We ran r2SCAN+rVV10 on hafnium tin chloride (HfSnCl6) (R-3, #148) and found that its magnetization M is 0.00 μB/atom.

When Ba6IrO2 (C2/c) is calculated with r2SCAN+rVV10, the largest atomic magnetic moment is 0.02 Bohr magnetons, the J_s is 0.02 T and the abs(P(E_F)) is 10 %.

We ran r2SCAN meta-GGA on rock-salt NNd (carriers: holes, per-atom: 0.1) and found that its r2SCAN superconducting transition temperature at a doping of 0.1 holes per atom is 3.5 K, its anisotropic T_c at a doping of 0.1 holes per atom (r2SCAN) is 5.7 K, its λ (r2SCAN, 0.1 holes/atom) is 0.52 and its ω_log (r2SCAN, 0.1 holes/atom) is 23.4 meV.

In the lab, SnSb (Fm-3m) shows a volume of 28.79 Å³/atom (diffraction). We ran r2SCAN+rVV10 on tin antimonide (SnSb) (P63/mmc, #194) and found that its volume per atom is 35.1 Å^3/atom.

When intermetallic Ac2MgCd3Al4 (C222, #21) (spin-orbit: if heavy) is calculated with Ziman's formula (on r2SCAN's electron-phonon coupling, with PBEsol's spin-orbit correction), the temperature coefficient of the phonon-limited resistivity at 300 K (r2SCAN, with any spin-orbit correction) is 0.364 % per K.

We ran r2SCAN+U on gadolinium titanium molybdenum oxide (GdTiMoO6) (P212121, #19) and found that its modulus of elasticity in shear is 83 GPa and its E-modulus is 216 GPa.

When intermetallic LaZn2Ga2 (I4/mmm, #139) is calculated with DFT (PBEsol), the magnetization M is 0.00 μB/atom.

We ran DD-RSH-CAM with spin-orbit coupling on Cl6GeRb2 (Fm-3m, #225) and found that its calculated smallest vertical gap relative to the band gap E_g, both from DD-RSH-CAM is 0.00 eV.

We ran a symmetry test for piezoelectricity on alpha-MnS (Fm-3m, #225) and found that its largest ratio of the squared effective piezoelectric coefficient e31,f to the absolute permittivity is 0.0 GPa, its hydrostatic charge constant (d_h) is 0.0 pC/N, its maximum shear piezoelectric coefficient is 0.0 pC/N and its k²_max (thickness-shear mode) is 0.0 %.

We ran r2SCAN meta-GGA on intermetallic Mg3Hg (Pm-3m, #221) and found that its volumetric mass density is 5.50 g/cm3, its formation energy with respect to competing phases is 33 meV atom⁻¹, its cohesive energy per atom is 1.55 eV/atom and its total DOS at the Fermi energy is 0.35 per eV per atom.

We ran r2SCAN+rVV10 on C2GeSi (P-4m2, #115) and found that its modulus of elasticity in shear is 181 GPa and its E-modulus is 422 GPa.

We ran r2SCAN meta-GGA on a (321)-oriented surface of cobalt boride (Co2B) (I4/mcm, #140) and found that its E_surf is 2.79 J/m².

We ran r2SCAN meta-GGA on Y2WMoB8 (Pmc21) and found that its volume per atom is 10.6 Å^3/atom.

When V3Si2O8 (Pc) is calculated with r2SCAN+U, the E_form is -2.73 eV/atom.

When MgCuGe (P4/nmm) is calculated with r2SCAN+rVV10, the volume per atom is 16.2 Å^3/atom.

We ran r2SCAN meta-GGA on a (001)-oriented surface of O4PRh (Cmcm, #63) and found that its E_surf is 1.43 J/m².

When Zn2GeP2Te (I-4m2) is calculated with r2SCAN+rVV10, the B_0 is 73 GPa.

We ran r2SCAN+rVV10 on Cs2HgSnSe4 (I-42m) and found that its volumetric mass density is 5.69 g/cm3, its formation energy with respect to competing phases is 0 meV atom⁻¹ and its cohesive energy per atom is 2.97 eV/atom.

When Mg5OS4 (P3m1, #156) is calculated with r2SCAN+rVV10, the modulus of elasticity in shear is 42 GPa and the E-modulus is 108 GPa.

When V3B7 (P6/m) is calculated with r2SCAN meta-GGA, the volume per atom is 8.0 Å^3/atom.

We ran strained cells' levels (r2SCAN, without spin-orbit coupling) on CuInTe2 (I-42d) (temperature: 300, bands: hse06, carriers: holes, doping: 19) and found that its valence-band deformation potential is 2.4 eV.

We ran r2SCAN meta-GGA on intermetallic Hf2Mn3Ir (R-3m, #166) and found that its B_0 is 139 GPa.

When palladium oxide (PdO2) (Pnnm, #58) (temperature: 300) is calculated with Boltzmann equation in PET-MAD, on a structure that the potential relaxed and DFT didn't, the off-diagonal fraction κ_OD/κ_L at 300 K (phonon Boltzmann transport, MLFF) is 0.00 %, the relative weight of the four-phonon channel in the scattering of phonons that carry heat, from MLIP-based Boltzmann transport at 300 K is 5.0 %, the phonon mean free path at 50% cumulative lattice thermal conductivity at 300 K (BTE, machine-learning potential) is 52.1 nm, the lattice thermal conductivity along the a axis at 300 K from the Boltzmann transport equation with a machine learning interatomic potential is 26.58 W m⁻¹ K⁻¹, the κ_lat along the b axis at 300 K from the phonon Boltzmann equation with a machine-learned potential is 29.61 W m⁻¹ K⁻¹ and the phonon thermal conductivity along the c axis at 300 K from the BTE with an ML potential is 45.06 W m⁻¹ K⁻¹.

When magnesium cadmium zinc antimonide (MgCd2ZnSb4) (Pc, #7) is calculated with r2SCAN meta-GGA, the volume per atom is 27.9 Å^3/atom.

We ran r2SCAN+rVV10 on silver bismuth telluride (AgBi5Te2) (P-3m1, #164) and found that its volume per atom is 33.5 Å^3/atom.

We ran HSE06 hybrid DFT on InPaO4 (P4/mmm) and found that its calculated bandgap is 3.33 eV.

We ran r2SCAN+rVV10 on Nd2CdTe4 (Fd-3m) and found that its volume per atom is 37.4 Å^3/atom.

We ran perturbation theory (r2SCAN+U) on KTl3Cu4O4 (Cm) (temperature: 300, bands: hse06, carriers: holes, doping: 19) and found that its clamped-ion permittivity ε_∞ used for AMSET transport calculations is 6.3.

We ran r2SCAN meta-GGA on a (110)-oriented surface of sodium palladium oxide (Na4Pd2O) (I4/mmm, #139) and found that its E_surf is 0.47 J/m².

When the (130) surface of ScPtBe (Cmcm) is calculated with r2SCAN meta-GGA, the E_surf is 1.52 J/m².

When cesium vanadium oxide (Cs2VO3) (Cmcm, #63) is calculated with r2SCAN+U, the E_form is -2.21 eV/atom.

We ran r2SCAN meta-GGA on intermetallic NbIrSn (F-43m, #216) and found that its volumetric mass density is 11.24 g/cm3, its formation energy with respect to competing phases is -241 meV atom⁻¹ and its cohesive energy per atom is 6.26 eV/atom.